{"formula": "Ga2CS", "sg": "R3m, no. 160", "xc": "PET-OMat-S (machine-learned potential)", "remark": "without LO-TO splitting", "ω_max(Γ) [1/cm]": 599}
{"formula": "ordered Cs1.5Rb0.5LiInF6", "sg": "R3m, no. 160", "xc": "PET-MAD-S 1.6 (machine-learned potential)", "remark": "without LO-TO splitting", "ω_max(Γ) [1/cm]": 507}
{"formula": "Ni8CoFe3", "sg": "P2/m, no. 10", "xc": "MEAM (force field)", "remark": "without LO-TO splitting", "ω_max(Γ) [1/cm]": 305}
{"formula": "ordered Ga0.5Al0.5As0.5Sb0.5", "sg": "P3m1, no. 156", "xc": "r2SCAN", "remark": "without LO-TO splitting", "ω_max(Γ) [1/cm]": 325}
{"formula": "cubic zirconium nitride", "case": "uniaxial [001] strain of -2.4%, laterally clamped", "xc": "SevenNet-l3i5 (machine-learned potential)", "remark": "without LO-TO splitting", "ω_max(Γ) [1/cm]": 514}
{"formula": "alpha-GeTe", "sg": "R3m", "case": "+1.2% uniaxial strain along [0001]", "xc": "RPBE", "remark": "without LO-TO splitting", "ω_max(Γ) [1/cm]": 152, "experimental value": "unstrained GeTe (rhombohedral ferroelectric, R3m): highest zone-centre phonon = 127 cm⁻¹ (Raman scattering)"}
{"formula": "ordered YGa0.5Al0.5N2", "sg": "P3m1, no. 156", "case": "pressurized to 3 GPa", "xc": "PET-OMat-S (machine-learned potential)", "remark": "without LO-TO splitting", "ω_max(Γ) [1/cm]": 757}
{"formula": "niobium dioxide", "sg": "Fm-3m, no. 225", "case": "pressurized to 6 GPa", "xc": "MACE-MPA-0 (machine-learned potential)", "remark": "without LO-TO splitting", "ω_max(Γ) [1/cm]": 436}
{"formula": "InB3P4", "sg": "P-43m", "xc": "PBEsol", "remark": "without LO-TO splitting", "ω_max(Γ) [1/cm]": 644}
{"formula": "ordered Ge0.875Si0.125", "sg": "Pmm2, no. 25", "case": "+3% (100) biaxial strain, out-of-plane dimension fixed", "xc": "PET-MAD-S 1.6 (machine-learned potential)", "remark": "without LO-TO splitting", "ω_max(Γ) [1/cm]": 360}
{"formula": "MgCr4Te8", "sg": "R-3m", "xc": "MACE-MPA-0 (machine-learned potential)", "remark": "without LO-TO splitting", "ω_max(Γ) [1/cm]": 216}
{"formula": "Cu3Cl2Br", "sg": "Immm, no. 71", "xc": "revPBE", "remark": "without LO-TO splitting", "ω_max(Γ) [1/cm]": 153}
{"formula": "HfSn3S8", "sg": "I-42m", "xc": "SevenNet-l3i5 (machine-learned potential)", "remark": "without LO-TO splitting", "ω_max(Γ) [1/cm]": 360}
{"formula": "K2TiF6", "sg": "P-3m1", "xc": "MACE-MPA-0 (machine-learned potential)", "remark": "without LO-TO splitting", "ω_max(Γ) [1/cm]": 575, "experimental value": "highest zone-centre phonon = 614 cm⁻¹ (trigonal, powder, Raman and INS)"}
{"formula": "zinc-blende AlP", "sg": "F-43m", "case": "+2.25% biaxial strain in the (001) plane", "xc": "PET-OMAD-S (machine-learned potential)", "remark": "without LO-TO splitting", "ω_max(Γ) [1/cm]": 422, "experimental value": "unstrained AlP (F-43m): zone-centre TO phonon = 54.6 meV (300 K)"}
{"formula": "thortveitite-type magnesium pyroarsenate", "case": "+1.5% biaxial strain parallel to (010)", "xc": "PBE", "remark": "without LO-TO splitting", "ω_max(Γ) [1/cm]": 911, "experimental value": "unstrained Mg2As2O7 (C2/m): highest zone-centre phonon = 1006 cm⁻¹ (powder, highest infrared absorption maximum)"}
{"formula": "gamma-ZrH", "sg": "P42/mmc", "xc": "PET-OMAD-S (machine-learned potential)", "remark": "without LO-TO splitting", "ω_max(Γ) [1/cm]": 1348}
{"formula": "Ni2PdCo", "sg": "R3m, no. 160", "xc": "PET-OMat-S (machine-learned potential)", "remark": "without LO-TO splitting", "ω_max(Γ) [1/cm]": 279}
{"formula": "MoSSe", "sg": "P-3m1, no. 164", "xc": "LDA", "remark": "without LO-TO splitting", "ω_max(Γ) [1/cm]": 446, "experimental value": "MoSSe (Janus 2H-type monolayer, P3m1): highest zone-centre phonon = 441 cm⁻¹ (monolayer, 298 K, Raman)"}
{"formula": "TaTiSi2", "sg": "P-6m2, no. 187", "xc": "PET-OMAD-S (machine-learned potential)", "remark": "without LO-TO splitting", "ω_max(Γ) [1/cm]": 430}
{"formula": "aluminum nitride", "sg": "P63/mmc, no. 194", "xc": "MEAM (force field)", "remark": "without LO-TO splitting", "ω_max(Γ) [1/cm]": 717, "experimental value": "AlN (F-43m): highest zone-centre phonon = 646 cm⁻¹ (film, infrared spectroscopic ellipsometry)"}
{"formula": "InAgNa2P2", "sg": "P-4m2, no. 115", "xc": "PET-OMAD-S (machine-learned potential)", "remark": "without LO-TO splitting", "ω_max(Γ) [1/cm]": 284}
{"formula": "In4PAsSb2", "sg": "P1", "xc": "PET-OMat-S (machine-learned potential)", "remark": "without LO-TO splitting", "ω_max(Γ) [1/cm]": 279}
{"formula": "BiCd2", "sg": "P63/mmc, no. 194", "xc": "MACE-MPA-0 (machine-learned potential)", "remark": "without LO-TO splitting", "ω_max(Γ) [1/cm]": 100}